First-principles data

HSE06 predicts that Hg<sub>2</sub>Zn<sub>3</sub>S<sub>2</sub>Te<sub>3</sub> (Imm2) has a theoretical lowest direct bandgap of 0.702 eV.

EV93 gives the (001) surface of clinopyroxene CaZnGe2O6 (C2/c) (10.5 Å film) an E<sub>vac</sub> − E<sub>CBM</sub> of 2.85 eV.

PBEsol gives a (0 1 0)-oriented strontium disulfide surface (C2/c) (11.2 Å film) an E<sub>vac</sub> − E<sub>CBM</sub> of 3.07 eV.

PET-OMAD-S (machine-learned potential) predicts that the (100) surface of MgY2Cu2 (P4/mbm) (3.8 Å film) has a γ<sub>surf</sub> of 1.17 J m-2.

r²SCAN gives a C-on-N substitution in GaAlNP (P-4m2) (1 in 8) a ΔE<sub>sub</sub> of 2.40 eV.

r²SCAN gives a (1 1 0)-oriented beta-cobalt pyroarsenate surface (5.0 Å film) a net spin moment of 0.55 μ_B/atom.

PBEsol gives Ni8Cu2Au (C2/m) a density of 10.73 g/cm3, a mean NN distance of 2.440 Å, an a of 7.923 Å, a unit-cell parameter b of 3.537 Å, a lattice constant c of 9.076 Å and a ∠(a, c) of the conventional cell of 105.0 degrees.

PET-OMat-S (machine-learned potential) gives a neutral Ni vacancy defect (site 2 of 3) in ZrNi<sub>5</sub>Al<sub>4</sub> (P4/mmm) (40-atom cell, from the pure elements) an energy of formation of 1.54 eV.

r²SCAN+rVV10 gives Mg<sub>2</sub>MnCl<sub>6</sub> (C2/m) an average layer-to-layer distance of 5.824 Å.

As measured, CrSiTe3 (R-3) has an ordered moment of 2.8 μB (rhombohedral van der Waals layered, single crystal, for Cr, 2 K, isothermal magnetization). LDA gives chromium silicon telluride (R-3) a maximum spin magnetic moment on a single atom of 3.515 μB.

rVV10 predicts that a two-dimensional structure of Mo<sub>2</sub>SeTe<sub>3</sub> (Cm) (1 layer) has a formation enthalpy of -0.17 eV/atom.

r²SCAN gives a (0 1 0)-oriented Ga<sub>3</sub>AlN<sub>2</sub>As<sub>2</sub> surface (Cm) (7.1 Å film) an ionisation energy of 5.14 eV.

PBEsol gives PuRh<sub>2</sub>Si<sub>2</sub> (I4/mmm) (remark: not the ground state) a DOS near E<sub>F</sub> (about ±0.4 eV) of 1.544 states/eV per atom, a spin polarization P close to the Fermi level of 70.62 % and a maximum spin magnetic moment on a single atom of 4.853 μB.

MACE-MPA-0 (machine-learned potential) predicts that AlGa<sub>3</sub>Bi<sub>4</sub>S<sub>8</sub> (P-1) has a V/N of 23.1 Å3/atom.

GAM predicts that SrY<sub>2</sub>Sn<sub>9</sub> (P4/mmm) has a DOS near E<sub>F</sub> (about ±0.4 eV) of 0.494 states/eV per atom.

HSE06 predicts that SrCaMg<sub>4</sub>Pt<sub>2</sub> (Pm) has a DOS near E<sub>F</sub> (about ±0.4 eV) of 0.447 states/eV per atom.

r²SCAN gives a neutral Zn vacancy defect (site 4 of 5) in MgZn<sub>7</sub>SSe<sub>7</sub> (Cm) (32-atom cell, from the pure elements) an energy of formation of 3.95 eV.

r²SCAN predicts that Na substituting for Ca in SrCaPd4Sn2 (P-6m2) (1 in 4) has an a of 4.585 Å, a lattice constant c of 9.754 Å, an avg. dopant–NN distance (14 neighbors) of 3.253 Å and a change in average atomic volume of -0.633 %.

r²SCAN+SOC predicts that a neutral Ir vacancy defect in Ir<sub>2</sub>ZnGa (Fm-3m) (32-atom cell, from the pure elements) (remark: doubtful) has an energy of formation of 0.85 eV.

BLYP gives a Ca-on-Mg substitution (next to 3 Al, 3 Ir, 4 Mg and 1 Pt) in Mg<sub>4</sub>IrPtAl<sub>2</sub> (P-6m2) (1 in 16) a DOS near E<sub>F</sub> (about ±0.4 eV) of 0.424 states/eV per atom.

As measured, undoped NiO (R-3m) has a band gap of 4.0 eV (powder, O K-edge x-ray emission and absorption). AM05 gives a Nb-on-Ni substitution in nickel oxide (R-3m) (1 in 26) (remark: doubtful: the moment doesn't fit the electron count, so bands are partly filled on this k-mesh) a theoretical maximum gap around the Fermi energy of 0.448 eV and a theoretical electronic gap between occupied and empty levels of 0.000 eV.

r²SCAN gives a (1 1 0)-oriented Sc<sub>2</sub>PdAg surface (P4/mmm) (7.0 Å film) (remark: doubtful: the k-mesh, or the interpolation on it, may be too coarse) a DOS near E<sub>F</sub> (about ±0.2 eV) of 0.821 states/eV per atom.

r²SCAN predicts that a Cl-on-S substitution in lithium ytterbium sulfide (R-3m) (1 in 14) (remark: doubtful) has a DOS near E<sub>F</sub> (about ±0.4 eV) of 2.923 states/eV per atom.

TM gives a film, in (10-10) orientation, of YbZnPb (about 8 Å thick, with Li for the outermost Zn) (remark: doubtful) a DOS near E<sub>F</sub> (about ±0.2 eV) of 0.678 states/eV per atom.